DFT (PBE) predicts that sillimanite (Al2SiO5) has a harmonic average of the effective mass of holes over crystal directions of 2.475 m_0.
DFT (LDA) predicts that rhombohedral Ag3Cu2NiSn2 in R3m (at p = 8 GPa) has an average volume per atom of 14.7 Å³ per atom.
PBE0 gives In2AsP in P-4m2 a calculated E_g of 1.28 eV.
DFT (PBE) gives tetragonal ordered Cd0.5Hg0.5S in P-4m2 (-0.75% (001) biaxial strain) a frequency of the lowest Γ-point optical mode (negative values denote imaginary frequencies) of 34.95 cm⁻¹.
r2SCAN+D3(BJ) predicts that brucite MgH2O2 in P-3m1 (shear strain of +6.75% between the [0001] and [1-100] directions) has a calculated E_g of 5.29 eV.
DFT (PBE) gives an isolated sheet of MoS2 (moly disulfide) (uniaxial strain ε_yy = +1%, y in-plane and ⊥ shortest lattice vector) a frequency of the lowest Γ-point optical mode (negative values denote imaginary frequencies) of 274.3 cm⁻¹.
PW91 predicts that an isolated sheet of CdCl2 (cadmium dichloride) has an electron affinity χ of 4.21 eV.
MACE-MPA-0 (machine-learned potential) gives rhombohedral Al6C3P2 in R-3m a C44 of 36.66 GPa.
DFT (PBEsol) predicts that a sheet of NbS2 has a DOS within ~0.2 eV of E_F of 0.875 states/eV per atom.
DFT (LDA) predicts that monoclinic Ru2PS2Br in P21 ((001)-plane biaxial strain: +2.25%, cell clamped out of plane) (remark: doubtful) has an E_strain of 19.70 meV atom⁻¹.
SevenNet-l3i5 (machine-learned potential) predicts that MgSnO2 in P4/nmm (remark: doubtful: it includes the strain energy of another functional's geometry) has a heat of formation of -1.77 eV per atom.
DFT (PBE) predicts that orthorhombic La2S3 (dilanthanum trisulfide) in Pnma (+1.5% (001) biaxial strain) has an average volume per atom of 25.8 Å³ per atom. Experimentally, unstrained La2S3 (Pnma) has a volume of 25.78 Å³/atom (diffraction).
r2SCAN+D3(BJ) predicts that rhombohedral PI3 (phosphorus(III) iodide) in R-3 (-1.5% strain applied along the [1-100] axis) has a unit-cell parameter c of 21.76 Å, a calculated density of 4.348 g/cm^3, a mean nearest-neighbor separation of 2.488 Å, a shortest P–neighbor distance in the first coordination shell of 2.487 Å and a first-shell P bond distance (max.) of 2.491 Å. Measurements on unstrained PI3 (hexagonal, P63) find a density of 4.18 g/cm³ (X-ray density).
DFT (r2SCAN) gives monoclinic Zr3CN2 in C2/m (with the lattice vectors of Ti3CN2) a mean nearest-neighbor separation of 2.125 Å and a ⟨d⟩ from the Zr site to its 6 NNs of 2.135 Å.
SCAN predicts that cubic ordered AlSb0.25As0.75 in P-43m (+3% strain applied along the [001] axis) has a harmonic average of the effective mass of holes over crystal directions of 0.209 m_0.
LAK predicts that tetragonal HfCo2Si in P4/mmm has a DOS within ~0.2 eV of E_F of 0.510 states/eV per atom.